Computed values

Calculations on NbC in P-6m2, No. 187 with BEEF-vdW yield a calculated band gap E_g of 0.00 eV. In experiments on NbC (Fm-3m), the band gap is 0 eV (a metal, no gap).
With PET-MAD-S 1.6 (machine-learned potential), we obtain for Ga3B2As4Sb in Cm a bulk modulus K of 79 GPa.
With rSCAN, we obtain for Zr3TiAs4 in P3m1 a formation energy of -1.27 eV/atom.
Calculations on Ni4AgGa in Cmmm, No. 65 with MACE-MPA-0 (machine-learned potential) yield a VRH shear modulus G of 61.73 GPa, an E_Hill of 164.0 GPa, a Poisson's ratio ν_H in the Hill approximation of 0.328, a longitudinal wave speed c_L in a polycrystal of 5.136 km s⁻¹, a transverse sound velocity v_t of the polycrystalline aggregate of 2.598 km s⁻¹ and a θ_D from the mean sound velocity of 373.9 K.